Calculated properties

- Ba2SnBi2 in Immm, no. 71: SevenNet-0 (machine-learned potential) mean atomic volume 39.4 Å^3/atom
- In7GaSe8 in R3m, no. 160: rVV10 mean atomic volume 30.0 Å^3/atom
- GeSiCSn in C2: r2SCAN meta-GGA mean atomic volume 17.9 Å^3/atom
- Nb2IrCo3 in P63/mmc, no. 194: MACE-MPA-0 (machine-learned potential) mean atomic volume 13.6 Å^3/atom
- Ta5Nb3N12 in Pm, no. 6: PET-OMAD-S (machine-learned potential) mean atomic volume 9.8 Å^3/atom
- HfZrTiS4Se2 in Cm, no. 8: rev-vdW-DF2 mean atomic volume 22.1 Å^3/atom
- YNi3Si2 in P6/mmm, no. 191: HSE06 hybrid DFT (remark: doubtful: the cells may be in different spin or electronic states, so their differences needn't come from the stated change) mean atomic volume 13.7 Å^3/atom
- L12 TiAl3 in Pm-3m: r2SCAN meta-GGA mean atomic volume 15.5 Å^3/atom
- Rh in R-3m, no. 166: r2SCAN+SOC mean atomic volume 13.8 Å^3/atom; vs lab value: Rh (Fm-3m): volume = 13.75 Å³/atom (diffraction)
- NaAg3ZrSe2S2 in Cmm2, no. 35: BLYP mean atomic volume 29.2 Å^3/atom
- SnSiAs2S2 in P1: rev-vdW-DF2 mean atomic volume 25.0 Å^3/atom
- Ca2Pd2Bi in C2/c, no. 15: DFT (PBEsol) mean atomic volume 22.8 Å^3/atom
- Hf6ZrTiN2 in Fm-3m, no. 225: HSE06 hybrid DFT mean atomic volume 18.0 Å^3/atom
- K2AlF6 in P-3m1, no. 164: DFT (PBEsol) mean atomic volume 13.9 Å^3/atom
- ZnSe in P42/mnm, no. 136: r2SCAN meta-GGA mean atomic volume 23.9 Å^3/atom; vs lab value: ZnSe (F-43m): volume = 22.55 Å³/atom (diffraction)
- Rh2O3(II): HSE06 hybrid DFT mean atomic volume 10.0 Å^3/atom